Simulation summary

Formula & Symmetry & Case & Method & Remark & Result & experiment \\
\hline
hexagonal-diamond Ge & P63/mmc & -1.2% biaxial strain in the (0001) plane & DFT (PBEsol) & without LO-TO splitting & highest-frequency Γ mode without LO–TO splitting 298 cm⁻¹ & unstrained Ge (4-layer polytype, P63/mmc): highest zone-centre phonon = 299 cm⁻¹ (powder, Raman) \\
La$_2$FeAlO$_6$ & #148 & biaxially strained by +0.8% in the (0001) plane & DFT (PBEsol) & - & lattice constant a 5.406 angstrom & - \\
Hf$_2$Ta$_3$WC$_6$ & #5 & under uniaxial strain of -1% in the [100] direction & SevenNet-l3i5 (machine-learned potential) & - & energy relative to the unstrained structure 1.218 meV atom⁻¹; uniaxial normal stress (compression negative) -3.372 GPa & - \\
Zr$_5$C$_2$N$_3$ & #166 & in the Nb$_5$C$_2$N$_3$ lattice & DFT (PBEsol) & doubtful & density of states within about 0.2 eV of the Fermi energy 0.224 states/eV per atom & - \\
tetragonal LaOBiS$_2$ & - & under uniaxial strain of +1.5% in the [110] direction & PBE+D3(BJ) & - & lattice constant a 4.048 angstrom; c 13.84 angstrom; mass density 6.270 g/cm3; mean nearest-neighbor separation 2.521 angstrom; minimum first-shell coordination distance d$_{min}$ of S 2.499 angstrom; longest S bond length in the first coordination shell 2.899 angstrom & unstrained LaOBiS2 (tetragonal layered, CeOBiS2 type, P4/nmm): a = 4.065, c = 13.861 Å (300 K, synchrotron powder XRD) \\
WHfS$_2$Te$_2$ & #187 & - & MS2 & - & density of states within about 0.2 eV of the Fermi energy 0.303 states/eV per atom & - \\
Na2TiO3 & C2/c & +0.5% uniaxial strain along [001] & DFT (PBEsol) & - & calculated minimum direct band gap 3.427 eV & - \\
PdIrSi$_2$ & #11 & - & DFT-LDA & - & density of states within about 0.2 eV of the Fermi energy 0.245 states/eV per atom & - \\
HgZnPI & #25 & biaxially strained by +1% in the (001) plane & DFT (PBEsol) & - & cell volume per atom 28.3 Å³ per atom & - \\
cubic SrF2 & Fm-3m & +0.5% biaxial strain in the (110) plane & PET-OMat-S (machine-learned potential) & - & cell volume per atom 16.9 Å³ per atom & unstrained SrF2 (Fm-3m): volume = 15.54 Å³/atom (diffraction) \\
CoAgAl & F-43m & - & SevenNet-l3i5 (machine-learned potential) & not the ground state; without LO-TO splitting & highest-frequency Γ mode without LO–TO splitting 224 cm⁻¹ & - \\
HfVS4 & C2/m & spins alternating (001) planes & PBE+D3(BJ) & doubtful & density of states within about 0.4 eV of the Fermi energy 0.553 states/eV per atom & - \\
NiPd & #221 & P = 1.5 GPa & PW91 & doubtful & density of states within about 0.2 eV of the Fermi energy 1.466 states/eV per atom & - \\
α-dilithium oxide & - & biaxially strained by +2.4% in the (001) plane & rigid-ion Morse (force field) & - & lowest zone-centre optic mode frequency (negative when imaginary) 456.1 cm⁻¹ & - \\
Sc3LuN & Pm-3m & - & PET-OMat-S (machine-learned potential) & - & Hill-averaged shear modulus G$_H$ 24.19 GPa; E$_{VRH}$ 65.56 GPa; second-order elastic constant C$_{11}$ 89.69 GPa; second-order elastic constant C$_{12}$ 68.02 GPa; second-order elastic constant C$_{44}$ 41.08 GPa & - \\
ordered Ga$_{1.5}$Al$_{0.5}$NAs & #8 & - & DFT (PBE) & - & heat of formation -0.19 eV/atom & - \\
Ba$_4$BiAs & #63 & biaxially strained by +1.5% in the (100) plane & WC & - & cell volume per atom 40.3 Å³ per atom & - \\
Ag2InSn & P-6m2 & - & DFT (PBE) & - & lowest zone-centre optic mode frequency (negative when imaginary) 32.11 cm⁻¹ & - \\
ordered WS$_{1.75}$Se$_{0.25}$ & #156 & under uniaxial strain of -3% in the [11$\bar{2}$0] direction & optB88-vdW & - & hole conductivity effective mass (directional harmonic mean) 1.011 m₀ & - \\
BiSbTe$_3$ & #8 & - & DFT-LDA & - & cell volume per atom 31.8 Å³ per atom & - \\
titanium orthosilicate & #20 & in the GeSiO$_4$ lattice & RPBE & - & average electron effective mass 2.62 m₀ & - \\
Mg$_3$Na$_2$P$_2$S & #123 & biaxially strained by -1.6% in the (001) plane & DFT (PBEsol) & - & cell volume per atom 18.3 Å³ per atom & - \\
KAgAlF$_5$ & #47 & +2.25% shear, axes [001] and [100] & r²SCANh & - & calculated minimum direct band gap 4.892 eV & - \\
CsGeClI$_2$ & #47 & - & PET-OMAD-S (machine-learned potential) & without LO-TO splitting & highest-frequency Γ mode without LO–TO splitting 144 cm⁻¹ & - \\